Simulation summary

When aluminum indium nitride (AlInN2) [P4/mmm, tetragonal] (keeping the ScInN2 lattice) is calculated with GGA-PBEsol, the hole mass (harmonic mean over directions) is 0.422 m_e.
When Mg3ZnO4 [Pm-3m] (+1% biaxial strain in the (001) plane) is calculated with PBEsol+U, the theoretical band gap is 2.38 eV.
When 1T-HfSe2 [P-3m1] (-1.5% biaxial strain in the (0001) plane, other dimensions held) is calculated with CHGNet 0.3.0+D3(BJ) (machine-learned potential) (remark: without LO-TO splitting), the highest zone-center phonon frequency is 212 cm⁻¹.
We ran GGA-PBE on ilmenite-type MgSiO3 (+1.5% (0001) biaxial strain) and found that its energy relative to the unstrained cell is 6.522 meV/atom and its mean in-plane stress, positive in tension is 7.529 GPa.
We ran MACE-MPA-0 (machine-learned potential) on a two-dimensional structure of HfNbSe2Te2 and found that its formation energy is -0.85 eV per atom.
We ran WC on a two-dimensional structure of IrAsI (under an in-plane biaxial strain of +3%) and found that its density of states within about 0.2 eV of the Fermi level is 0.810 states/eV per atom.
We ran r2SCAN+D3(BJ) on TaWS2Te2 [Cm, monoclinic] and found that its volume is 22.0 Å³ per atom.
We ran GGA-PBE on GaAl2Sb2As [P3m1, trigonal] (+2% (10-10) biaxial strain) (remark: without LO-TO splitting) and found that its highest zone-center phonon frequency is 326 cm⁻¹.
When sodium thallium iron oxide (Na3Tl3FeO4) [P6_3mc, hexagonal] is calculated with PBE+U, the net magnetic moment is 0.00 μB per atom.
When Al3NAs2 [I-4m2, tetragonal] is calculated with GGA-PBE (remark: without LO-TO splitting), the highest zone-center phonon frequency is 481 cm⁻¹.
When ZrGeSi2O8 [C2, monoclinic] is calculated with GGA-PBE, the volume is 17.9 Å³ per atom.
We ran GFN1-xTB (tight binding) on a two-dimensional structure of Nb3SnSe2S6 (under an in-plane biaxial strain of +6%) and found that its density of states within about 0.2 eV of the Fermi level is 0.829 states/eV per atom, its energy relative to the unstrained cell is 42.87 meV/atom and its mean in-plane stress, positive in tension is 2.984 N/m.
We ran MACE-MPA-0 (machine-learned potential) on BaSrPb2O6 [P4/mmm] and found that its lowest optical phonon at the zone centre (negative if imaginary) is -83.19 cm⁻¹.
When AlPS4 [I-4] is calculated with PET-OMAD-S (machine-learned potential) (remark: without LO-TO splitting), the highest zone-center phonon frequency is 538 cm⁻¹.
When lead zinc telluride (Pb2ZnTe3) [I4/mmm, tetragonal] is calculated with GGA-PBEsol, the theoretical band gap is 0.00 eV.
We ran HSE on Al4GeO8 [C2/m, monoclinic] and found that its theoretical smallest direct gap is 5.996 eV.
When LaHfNO2 [Pmma] (on the lattice of LaTiNO2) is calculated with r²SCAN, the theoretical band gap is 1.64 eV. In experiments on unstrained LaHfNO2 (Pnma), the band gap is 3.35 eV.
When Sn2S3Se [Pm, monoclinic] (+3% (100) biaxial strain) is calculated with LDA, the hole mass (harmonic mean over directions) is 0.456 m_e, the energy relative to the unstrained cell is 16.32 meV/atom and the mean in-plane stress, positive in tension is 3.675 GPa.
When Sr2MnReSb4 [I-4m2] (on the lattice of Sr2MnReBi4) is calculated with GGA-PBE, the mean distance to the nearest neighbour is 3.028 Å and the mean distance from the Sb site to its first shell of neighbours is 3.138 Å.
We ran PET-OMAD-S (machine-learned potential) on lithium tantalum niobium oxide (Li2TaNbO6) [R3, rhombohedral] and found that its volume is 10.5 Å³ per atom.
We ran GGA-PBEsol on Sn5Ga3 [R-3m] and found that its density of states at the Fermi level is 0.431 states/eV per atom.
When calcium magnesium molybdenum oxide (Ca2MgMoO6) [I4/m, tetragonal] is calculated with GGA-PBE, the lowest optical phonon at the zone centre (negative if imaginary) is -127.3 cm⁻¹, the mean electronic relative permittivity is 4.972, the long-wavelength refractive index (mean over directions) is 2.230 and the birefringence (extraordinary less ordinary index) is 0.007.
We ran PBE+D3(BJ) on Sb2SSeI2 [Pmn2_1, orthorhombic] (-1% (001) biaxial strain) (remark: doubtful: the k-points may have missed a band edge, or a crossing of bands) and found that its theoretical band gap is 1.43 eV.
We ran GGA-PBE on SiC [P3m1, trigonal] (uniaxially strained by +3% along [0001]) and found that its mean electron effective mass is 0.35 electron masses. Experimentally, unstrained SiC (phase not stated) has an electron mass of 0.6 m_e (mean value).
When Sc2BN3 [Immm, orthorhombic] is calculated with GGA-PBEsol (remark: without LO-TO splitting), the highest zone-center phonon frequency is 708 cm⁻¹.
When CuGaOSe [P3m1, trigonal] (keeping the CuGaOTe lattice) is calculated with GGA-PBE, the density of states within about 0.2 eV of the Fermi level is 0.458 states/eV per atom.
We ran HSE06@PBE on Li3Te4TaO12 [P1, triclinic] (-1.5% (001) biaxial strain) and found that its theoretical band gap is 4.25 eV.
When a two-dimensional structure of tungsten molybdenum sulfide (WMoS4) (under an in-plane biaxial strain of +0.75%) is calculated with GGA-PBEsol, the electron affinity is 4.16 eV.
When gallium aluminum oxide (Ga3AlO6) [R3, rhombohedral] is calculated with PET-OMat-S (machine-learned potential), the volume is 9.7 Å³ per atom.
We ran GGA-PBE on ZrWSe8 [P422] and found that its formation energy is -0.49 eV per atom.
We ran GGA-PBE on scandium indium aluminum nitride (Sc2In2AlN5) [I4mm, tetragonal] (uniaxially strained by +2.4% along [001]) and found that its energy relative to the unstrained cell is 3.542 meV/atom and its uniaxial stress, positive in tension is 3.939 GPa.
When Pt4SiGe3 [Pm, monoclinic] is calculated with GGA-PBEsol, the lattice constant a is 5.709 Å, the lattice constant b is 3.670 Å, the lattice constant c is 6.058 Å, the density is 13.43 g/cm³, the mean distance to the nearest neighbour is 2.465 Å and the β of the conventional cell is 90.17 °.